* RbCaAs (P4/nmm, tetragonal): r2SCAN+rVV10 formation energy -1.04 eV per atom
* Sr<sub>2</sub>MnSbO<sub>6</sub> (I4/m, tetragonal): a search for hops corrected in HSE06 (with a learned potential, which alone relaxed some or all structures) (remark: here with no correction for the supercell's size) migration barrier for O by vacancies along the easiest path, by HSE06 1.14 eV
* ordered TiGe<sub>0.125</sub>Si<sub>0.875</sub> (P-1, triclinic), beryllium in an interstitial position: DFT (r2SCAN) binding energy of one added Be atom -1.90 eV, volume that one added Be atom takes up 8.0 Å³, change of the cell's net moment with one Be atom added 0.00 μB
* (10-10) DyAl<sub>3</sub>C<sub>3</sub> surface (P6<sub>3</sub>/mmc, hexagonal): DFT (r2SCAN) surface energy 1.84 J/m²
* HfGeTe4 (Cmc21): hybrid DFT (HSE06) theoretical least direct gap 0.92 eV, theoretical band gap with spin-orbit coupling 0.69 eV; vs expt.: band gap 0.6 eV (UV-vis-NIR absorption)
* YAg<sub>8</sub>Al<sub>7</sub>Te<sub>16</sub> (I-4, tetragonal): HSEsol density 5.42 g/cm³, energy above competing phases 36 meV/atom
* ordered InSb<sub>0.125</sub>As<sub>0.875</sub> (F-43m, cubic), carbon in an interstitial position: the study of a defect (r2SCAN+rVV10, against HSE06's band edges) defect's formation energy in mid-gap, under the growth that favours it 4.48 eV, interstitial's formation energy in mid-gap, from its element 4.48 eV
* YGe<sub>3</sub> (Cmcm, orthorhombic), elements: metals: DFT (PBEsol) energy of the cheapest swap of two unlike atoms 2.66 eV
* MgBe2Te3 (Cc): vdW-DF3-opt2 volume 25.7 Å³ per atom
* PtTl (P63/mmc), (11-20) surface: DFT (r2SCAN) work function 4.49 eV
* Cu2CdSiSeS3 (Pmn21): DFT (r2SCAN) magnetic moment 0.00 μB per atom
* Zr3TiN4 (R-3m), interstitial S: DFT (r2SCAN) (remark: with the framework broken) binding energy of one added S atom -4.44 eV
* La<sub>3</sub>Pt<sub>8</sub>Au (R3m, rhombohedral): DFT (r2SCAN) volume 19.4 Å³ per atom
* GdSn<sub>3</sub> (Pm-3m, cubic): DFT (r2SCAN) largest atomic moment 7.13 μB, magnetisation 0.00 T, size of the spin polarisation at Fermi level 0.00 %, lead of parallel spins over the best other order -27 meV per magnetic atom
* Ca5P8 (C2/m): DFT (r2SCAN) formation energy -1.08 eV per atom
* BaSeF<sub>6</sub> (R-3m, rhombohedral): r2SCAN+rVV10 density 4.70 g/cm³, energy above competing phases 40 meV/atom, cohesive energy 4.00 eV/atom